{"formula": "cubic CaSiO3 perovskite", "sg": "Pm-3m", "xc": "PBEsol+SOC", "theoretical largest eigenvalue gap in the neighborhood of the Fermi level [eV]": 3.850, "theoretical energy gap between occupied and unoccupied states [eV]": 3.850}
{"formula": "M-type gadolinium tantalate", "sg": "C2/c", "case": "point defect Nb_Gd, substituted fraction x = 1/4", "xc": "HSE", "theoretical largest eigenvalue gap in the neighborhood of the Fermi level [eV]": 3.007, "theoretical energy gap between occupied and unoccupied states [eV]": 1.986, "cell spin magnetic moment [Bohr magnetons]": 23, "highest spin moment of any atom [Bohr magnetons]": 6.940}
{"formula": "La2TeH4", "sg": "R-3m", "case": "point defect V_Te^{0}, 49-atom supercell", "xc": "HSE", "theoretical largest eigenvalue gap in the neighborhood of the Fermi level [eV]": 1.749, "theoretical energy gap between occupied and unoccupied states [eV]": 0.756}
{"formula": "MgCu2SiSe4", "sg": "I-42m", "case": "point defect Sn_Si, substituted fraction x = 1/4", "xc": "GGA-PBEsol", "theoretical largest eigenvalue gap in the neighborhood of the Fermi level [eV]": 0.466, "theoretical energy gap between occupied and unoccupied states [eV]": 0.466}
{"formula": "Ga4Al3As6Sb", "sg": "Cm", "xc": "HSE", "theoretical largest eigenvalue gap in the neighborhood of the Fermi level [eV]": 0.760, "theoretical energy gap between occupied and unoccupied states [eV]": 0.760}
{"formula": "hexagonal BTO", "case": "point defect P_O (site 1 of 2), substituted fraction x = 1/18", "xc": "HSE", "theoretical largest eigenvalue gap in the neighborhood of the Fermi level [eV]": 0.621, "theoretical energy gap between occupied and unoccupied states [eV]": 0.000, "experiment": "undoped BaTiO3 (P4mm): band gap = 3.1 eV (powder, diffuse reflectance)"}
{"formula": "Ga2Al2PAs3", "sg": "Pmm2", "case": "point defect H_i^{0}, 32-atom supercell", "xc": "HSE", "theoretical largest eigenvalue gap in the neighborhood of the Fermi level [eV]": 1.214, "theoretical energy gap between occupied and unoccupied states [eV]": 0.000}
{"formula": "hexagonal yttria", "sg": "P-3m1", "case": "point defect As_O (4-fold site), dopant: As, 5.56%", "xc": "GGA-PBEsol", "theoretical largest eigenvalue gap in the neighborhood of the Fermi level [eV]": 2.338, "theoretical energy gap between occupied and unoccupied states [eV]": 0.154, "experiment": "undoped Y2O3 (cubic, Ia-3): band gap = 5.6 eV"}